Task: estimate the r²SCAN with a full core hole result for an O atom (neighbours In at 2.06 Å (which has 5 O), In at 2.08 Å (6 O), In at 2.13 Å (5 O)) in amorphous mixed oxide of indium, gallium and zinc in the atomic proportions 10:1:1 (defect-free, melt-quenched sample 1, broadened by 1 eV, energy scale aligned to the experimental peak of ZnO) (remark: not checked against measurements; a learned potential made the glass).
Answer: peak cross-section of the O K-edge absorption (1st of 3 peaks) 1.18 Mb, peak cross-section of the O K-edge absorption (2nd of 3 peaks) 0.73 Mb and peak cross-section of the O K-edge absorption (3rd of 3 peaks) 0.50 Mb

Q: What does CCSD(T)//PBE0-D3(BJ) give for the gas-phase reaction SiCl2(PMe3) → SiCl2 + PMe3 (remark: not checked against measurements)?
A: The bond dissociation enthalpy at 298 K is 100.0 kJ/mol.

Task: estimate the ωB97X-D3(BJ) result for the gas-phase ligand exchange WOF4 + Si2H6 → WH(O)F3 + SiH3SiH2F.
Answer: W-F distance (reacting bond in the first reactant) 1.85 Å, W-F Mayer bond order (reacting bond in the first reactant) 1.02, Hirshfeld charge on the W in the first reactant 1.01 e, Si-H distance (reacting bond in the second reactant) 1.49 Å, Si-H Mayer bond order (reacting bond in the second reactant) 0.95 and Hirshfeld charge on the Si at the reaction site in the second reactant 0.2 e

Q: What does r²SCAN+rVV10 give for Ti_2 cluster on α-cristobalite SiO2(101) with 4.9 single silanols per nm² (lowest-energy flat-lying configuration) (remark: may include a change of the surface itself; an atom lies within the surface; the flat form isn't level)?
A: The shortest Ti-Ti distance within the cluster is 2.40 Å, the shortest distance to a surface O atom is 2.02 Å, the net Bader charge on the cluster is 2.14 e, the net Hirshfeld spin moment on the cluster is 1.7 μB and the adhesion energy against the free cluster frozen in this shape (positive if bound) is 3.12 eV.

Q: What does r²SCAN+rVV10 give for a wurtzite GaN(0001) slab between two CoAl(110) contacts held at equal potential (8 cation layers thick, CsCl-type CoAl strained to match the film, abrupt interfaces, single domain) (remark: not checked against measurements)?
A: The lower principal strain of the electrode to fit the film (positive if tensile) is -2.2 % and the higher principal strain of the electrode to fit the film (positive if tensile) is -0.2 %.

Task: estimate the ωB97M-V//PBE0-D3(BJ) result for the gas-phase reaction CH3CH(OH)CH2NCH2 → CH3CH(CH2)OH + CH2N (remark: not checked against measurements).
Answer: reaction enthalpy at 298 K 317.9 kJ/mol

Q: What does LAK on r²SCAN geometries give for a Zn atom (neighbours O at 2.01, 2.02, 2.02 and 2.11 Å; H at 1.80 Å; nearest metal Zn at 2.77 Å; 1.8 Å from the defect) at interstitial H (charge 0; as H on metal; nearest metals Zn at 1.8 Å, Zn at 1.8 Å, Zn at 2.4 Å, Zn at 3.0 Å and Zn at 3.1 Å) in amorphous In-Zn oxide (In:Zn = 1:3) (remark: a learned potential made the glass; the structure isn't a minimum in HSE06; this form is never the stable one in HSE06)?
A: The net s spin on the atom (in its PAW sphere) is -0.003 electrons, the net p spin on the atom (in its PAW sphere) is 0.012 electrons and the net d spin on the atom (in its PAW sphere) is 0.044 electrons.

Q: What does transition-state theory on r²SCAN+rVV10 give for the etch step (*N)2(*NH)Si(OH) + H2O(g) → (*N)2Si(OH)2···*NH2 (H2O adding across the Si-N back bond (to *NH)) on β-Si3N4(0001) with surface group densities of 6.0 nm⁻² for OH and 6.0 nm⁻² for NH (1.50 nm² surface cell) (remark: this method missed its lab check on barriers; the surface is metastable, as it has a lower form)?
A: The log10 of the rate of crossing the barrier in s⁻¹ (from the gas at 1 Torr, per free site, 25 °C) is -21.7, the log10 of the rate of crossing the barrier in s⁻¹ (from the gas at 1 Torr, per free site, 250 °C) is -11.6, the log10 of the rate of crossing the barrier in s⁻¹ (from the gas at 1 Torr, per free site, 600 °C) is -6.0, the log10 of the rate constant of crossing the barrier in s⁻¹ (from the adsorbed state, 25 °C) is -20.8, the log10 of the rate constant of crossing the barrier in s⁻¹ (from the adsorbed state, 250 °C) is -6.5 and the log10 of the rate constant of crossing the barrier in s⁻¹ (from the adsorbed state, 600 °C) is 1.0.

Q: What does LAK + Landauer transport give for interstitial F at the (211) twin boundary in θ-CuAl2 (segregant areal density 2.71 nm^-2) (remark: the same calculation in r2SCAN missed its lab check on pure metals' clean boundaries; may include another fault beside the boundary; may not be converged)?
A: The specific resistance added to the clean boundary's is 0.091 fΩ m², the specific resistance is 1.04 fΩ m², the mean electron reflection probability is 49.2 % and the Landauer conductance per area is 0.4736 ×10¹⁵ S/m².

Task: estimate the PBEsol result for β-ZrSi (space group Cmcm).
Answer: lattice constant a 3.7316 Å, lattice constant b 9.8795 Å and lattice constant c 3.7416 Å
Experiment gives ZrSi (Cmcm) a = 3.764, b = 9.917, c = 3.748 Å (diffraction, on the paper's own axes).

Task: estimate the rev-vdW-DF2 result for the sublimation 1/2 Ga2(C2H7N2)2H4(s) → GaC2H9N2(g) (C2H7N2 has SMILES CN(C)[NH-]) (molecular crystal, space group Cc, 2 formula units per primitive cell) (remark: this method missed its lab check on differences between like compounds).
Answer: change in zero-point energy on sublimation -8.1 kJ/mol

Task: estimate the scalar-relativistic r²SCAN result for the isolated neutral Cs–Tl diatomic system (lowest electronic state identified).
Answer: highest occupied orbital energy (2.6 Å apart) -2.55 eV, highest occupied orbital energy (2.8 Å apart) -2.45 eV and highest occupied orbital energy (3 Å apart) -2.36 eV

Q: What does HSE06 on r²SCAN geometries give for an O atom (neighbours Zn at 1.88 Å (which has 4 O), Zn at 1.94 Å (4 O), Zn at 2.00 Å (4 O); 1.52 Å from the defect) at an O vacancy holding one H (charge -1; as H on metal; the missing O was bonded to 1 Ga and 2 Zn; nearest metals Zn at 1.6 Å, Zn at 1.9 Å, Ga at 2.0 Å, Zn at 2.9 Å and Ga at 3.3 Å) in amorphous In-Ga-Zn oxide (In:Ga:Zn = 1:1:2) (remark: such values missed their lab check; a learned potential made the glass; it may ionize in a larger cell; metals trap two of the electrons, and in HSE06 such forms are almost never as stable as charge +1)?
A: The quadrupole coupling C_Q of ¹⁷O is 5.37 MHz and the field-gradient asymmetry η is 0.43.

Task: estimate the LAK on r²SCAN geometries result for an O atom (bonded to 1 Ga and 3 Zn; 2.80 Å from the defect) at an O vacancy (charge +2; the missing O was bonded to 1 Ga and 3 Zn; nearest metals Zn at 2.1 Å, Zn at 2.2 Å, Zn at 2.3 Å, Ga at 2.4 Å and Zn at 3.5 Å) in amorphous Ga-Zn oxide (Ga:Zn = 1:5) (remark: such values missed their lab check; a learned potential made the glass; includes a lasting rearrangement of the glass; the sign means little, as η is near 1).
Answer: quadrupole coupling C_Q of ¹⁷O -3.27 MHz

Q: What does r²SCAN ΔSCF on r²SCAN+rVV10 geometries give for a C atom (bonded to O and 2 C) of intact adsorbed acetylacetone (enol) on TiN(100) (clean surface) (surface coverage 0.86 nm⁻²) (remark: not checked against measurements)?
A: The core-level C 1s binding-energy shift (relative to C bonded to O and 2 C in gaseous Hacac, 1.25, 1.43 and 1.50 Å from its heavy neighbours, after adding the adsorbate-free surface's work function) is -4.12 eV, the initial-state part of the C 1s shift (relative to C bonded to O and 2 C in gaseous Hacac, 1.25, 1.43 and 1.50 Å from its heavy neighbours, after adding the adsorbate-free surface's work function) is -1.25 eV and the final-state (screening) part of the C 1s shift (relative to C bonded to O and 2 C in gaseous Hacac, 1.25, 1.43 and 1.50 Å from its heavy neighbours, after adding the adsorbate-free surface's work function) is -2.87 eV.

Task: estimate the r²SCAN+rVV10 result for Hf0.5Zr0.5O2 + 3.12 at.% Ca (cation basis), orthorhombic Pbca, antipolar, with 1.56% of O sites empty to balance the dopant charge (epitaxially strained to the (111) plane of the polar phase at 0% biaxial strain, in its own lowest-energy orientation, single Zr16Hf15CaO63 SQS).
Answer: volume per cation site 33.60 Å³ and mean in-plane stress (positive if tensile) 1.2 GPa

Q: What does r²SCAN-D4//ωB97X-D3(BJ) give for the gas-phase dissociative electron attachment e⁻ + SnH2(NHMe2) → SnH(NHMe2) + H⁻ (remark: not checked against measurements)?
A: The thermochemical threshold energy at 0 K is 2.03 eV.

Task: estimate the r²SCAN result for an In atom (bonded to 6 O; 3.97 Å from the defect) at an O vacancy holding one H (charge -1; as H on metal; the missing O was bonded to 2 In, 1 Ga and 1 Zn; nearest metals In at 1.5 Å, In at 1.8 Å, In at 2.6 Å, In at 2.8 Å and Ga at 3.4 Å) in amorphous mixed oxide of indium, gallium and zinc in the atomic proportions 2:3:1 (remark: not checked against measurements; a learned potential made the glass; metals trap two of the electrons, and in HSE06 such forms are almost never as stable as charge +1; without the cell's charged background, about 0.2 eV higher per unit of positive charge; with the core hole its sign may differ).
Answer: initial-state In 1s binding-energy shift (relative to its element's mean in the defect-free film) -0.15 eV and initial-state In 1s binding-energy shift (relative to the same atom without the defect) 0.02 eV

Task: estimate the r²SCAN+rVV10 result for MoO2Cl2 adsorbed on the bare (100) facet of Cu (not dissociated, surface concentration 0.99E14 cm-2) (remark: at best metastable, as a reacted form is lower in r2SCAN+rVV10).
Answer: deformation energy of the surface 0.16 eV, deformation energy of the adsorbate 2.35 eV, interaction energy of the deformed adsorbate and surface -4.61 eV, nonlocal dispersion term of the adsorption energy -0.54 eV, zero-point energy change on adsorption 0.00 eV and highest harmonic wavenumber of the adsorbate 852 cm-1

Task: estimate the r²SCAN result for vacancy-mediated La diffusion in ScAl3 (space group Pm-3m) (replacing aluminum, with an aluminum-site vacancy as its partner) (remark: not checked against measurements).
Answer: solute-vacancy binding energy (positive if they attract) 1.57 eV

Q: What does PBEsol ΔSCF on r²SCAN+rVV10 geometries give for a C atom (bonded to 2 H, C and S) of intact adsorbed EtSH on (001)-oriented anatase TiO2 after surface hydroxylation (4.7 × 10¹⁴ terminal OH groups/cm²) (surface coverage 0.78 nm⁻²) (remark: not checked against measurements; the real surface's full reconstruction is left out)?
A: The core-level C 1s binding-energy shift (relative to C bonded to 2 H, C and S in gaseous EtSH) is -0.73 eV.

Task: estimate the ωB97X-D3(BJ) result for the transition state of the gas-phase reaction Hf(N(CH3)2)3Cp + C6H5OH → Hf(OC6H5)(N(CH3)2)3 + CpH (singlet path; second reactant: a molecular model of a phenolic hydroxyl; surface modeled: an oxidised carbon mask, or a resist).
Answer: H-C distance (forming bond) 1.32 Å and H-C Mayer bond order (forming bond) 0.57

Q: What does HSE06-D3(BJ)//r²SCAN+rVV10 give for the reaction Si-H* + AlCl3 → Si-AlCl2* + HCl (ligand exchange on a hydrogen-ended surface) on H-terminated Si(111) (one H per surface Si atom) (1.15 nm² supercell) (remark: its k-points omit Γ, so the gap may be too wide)?
A: The calculated gap of the thin slab with its surface states (before the step) is 1.85 eV, the highest occupied level of the slab (before the step, relative to vacuum) is -5.27 eV, the lowest unoccupied level of the slab (before the step, relative to vacuum) is -3.42 eV, the calculated gap of the thin slab with its surface states (at the transition state) is 1.84 eV, the calculated gap of the thin slab with its surface states (after the step, with any gaseous product gone) is 1.85 eV and the highest occupied level of the slab (after the step, with any gaseous product gone, relative to vacuum) is -5.71 eV.

Q: What does rev-vdW-DF2 give for substitutional Hf on one Si site 4.4 Å below the Si-terminated C54-TiSi2(111) surface (lattice parameters a < b < c) (remark: the clean surface is partly reconstructed)?
A: The height of Hf above the clean surface's top atoms is -4.27 Å, the displacement of Hf from the lattice site is 0.12 Å, the distance from Hf to the nearest Si is 2.62 Å, the distance from Hf to the nearest Ti is 2.71 Å, the Bader charge of Hf is 0.86 e and the largest displacement of a host atom is 0.27 Å.